Computed values

DFT-PBEsol predicts that the (010) face of ordered W₀.₆Mo₀.₄ in Fmmm (t_film = 4.5 Å) has a workfunction of 4.40 eV.
DFT-PBE predicts that the (101̄0) face of Al₆SbP₂As₃ in P31m (t_film = 18.1 Å) has a calculated VBM–CBM gap of 1.48 eV.
DFT (LDA) gives GaBAs2 in P-4m2 a V/N of 17.5 Å3/atom.
DFT-PBEsol predicts that the (110) face of α-tungsten silicide (t_film = 4.6 Å) has a workfunction of 4.49 eV. In the lab, WSi2 (I4/mmm) shows a work function of 4.62 eV.
DFT-PBE predicts that the (101̄0) face of NbC (niobium(IV) carbide) in P6₃/mmc (t_film = 10.8 Å) has a density of states within about 0.2 eV of the Fermi energy of 0.502 states/eV per atom.
DFT-r2SCAN gives the (110) face of beta-dimagnesium silicide (t_film = 4.5 Å) a specific surface energy of 0.83 J m⁻².
DFT-PBE gives vanadium replacing molybdenum (3-fold site) in Mo₃Ta₃C₄Si₂ in P3̄m1 (11.1% V-doped) a density of states within about 0.4 eV of the Fermi energy of 0.550 states/eV per atom.
DFT-PBE predicts that Cu3AgO2 in R-3m has a bulk modulus K of 66 GPa.
DFT-PBE predicts that tin replacing indium (Sn_{In}) in ZnScInO₄ in R3m (site fraction 1/4) (remark: doubtful: it includes the strain energy of another functional's geometry) has a ΔE_sub of 0.83 eV.
PW91 predicts that a neutral nitrogen vacancy defect (Vac_{N}) in Ge₂N₂O in Cm (30 atoms/cell) has a net μ_spin per cell of 1 μ_B and a highest spin moment of any atom of 0.241 μ_B.
HSE06@PBE gives the (010) surface of Al3P2As in Imm2 (11.8 Å film) an ionisation energy of 5.92 eV.
vdW-DF2 predicts that a nanosheet of TiS₂ (titanium disulphide) in P3̄m1 (thickness 1 layer) has a workfunction of 5.91 eV.
DFT-PBEsol predicts that the (111) face of L12 FeNi₃ in Pm3̄m (t_film = 6.1 Å) has a workfunction of 5.01 eV.
PET-OMAD-S (machine-learned potential) predicts that SnGe₂SeTe₂ in P3m1 (remark: without LO-TO splitting) has a top zone-centre optical mode of 162 cm-1.
DFT-PBEsol gives CrFeSi₂ in P2₁ a lattice parameter a of 4.493 angstrom, a cell length b of 4.456 angstrom, a c of 4.495 angstrom, a calculated density of 6.054 g/cm3, a nearest-neighbor distance averaged over all atoms of 2.274 angstrom and a lattice parameter β (conventional cell) of 90.87 deg.
DFT-r2SCAN gives the (112̄0) face of yttrium hypocarbide electride in R3̄m (t_film = 7.2 Å) a workfunction of 2.80 eV. As measured, Y2C (R-3m) has a work function of 2.9 eV (polycrystal, photoelectron spectroscopy).